Q: What does GGA-PBEsol give for the magnesium zinc selenide MgZnSe2 (Pmn21, No. 31)?
A: The bulk modulus B0 is 28 GPa.

Q: What does GGA-PBEsol give for In3Ga2P2Sb3 (R3m) (remark: without LO-TO splitting)?
A: The highest-frequency Γ mode without LO–TO splitting is 310 cm-1.

Q: What does HSE give for TaWNiCu intermetallic (Pmmm, No. 47)?
A: The bulk modulus B0 is 227 GPa.

Experimentally, unstrained S2Si (I-42d) has a volume of 21.34 Å³/atom (diffraction).
Task: estimate the optB88-vdW result for CdI2-type S2Si (+1.5% strain applied along the [11-20] axis).
Answer: cell volume per atom 19.0 A^3/atom

Task: estimate the GGA-PBEsol result for Au4Bi2PSb (I-4, No. 82).
Answer: cell volume per atom 24.7 A^3/atom

Experiment gives unstrained TiS2 (P-3m1) a volume of 19.14 Å³/atom (diffraction).
Q: What does rVV10 give for 1T-TiS2 (P-3m1) (+2% uniaxial strain along [11-20])?
A: The cell volume per atom is 19.7 A^3/atom.

Task: estimate the GGA-PBEsol result for BeP4SiSnZn (I-4, No. 82) (at the lattice parameters of BeCdSnSiP4) (remark: without LO-TO splitting).
Answer: highest-frequency Γ mode without LO–TO splitting 497 cm-1

Q: What does PET-MAD-S 1.6 (machine-learned potential) give for Sr2Au intermetallic (Pnnm, No. 58) (+1.2% isotropic strain within the (010) plane)?
A: The E_strained − E_unstrained is 0.938 meV/atom and the mean in-plane stress (negative in compression) is 0.304 GPa.

Task: estimate the r²SCAN result for CsLuGaF7 (Amm2).
Answer: density 5.651 g/cm^3, average nearest-neighbor distance ⟨dNN⟩ 2.116 Å, lattice constant a 4.148 Å, unit cell dimension b 6.535 Å, cell length c 11.07 Å and Ga-site bond length averaged over the 7 nearest neighbours 2.027 Å

Q: What does TASK give for TlRbBi2S4 (C2)?
A: The electron band mass is 0.52 m_e.

Task: estimate the r²SCAN result for the cadmium mercury telluride CdHg3Te4 (R3m, No. 160) (1 GPa).
Answer: volume strain εV -2.321 %

Q: What does HSE12 give for BGaNSb (Pmc21, No. 26)?
A: The DOS within ~0.2 eV of EF is 0.166 states/eV per atom.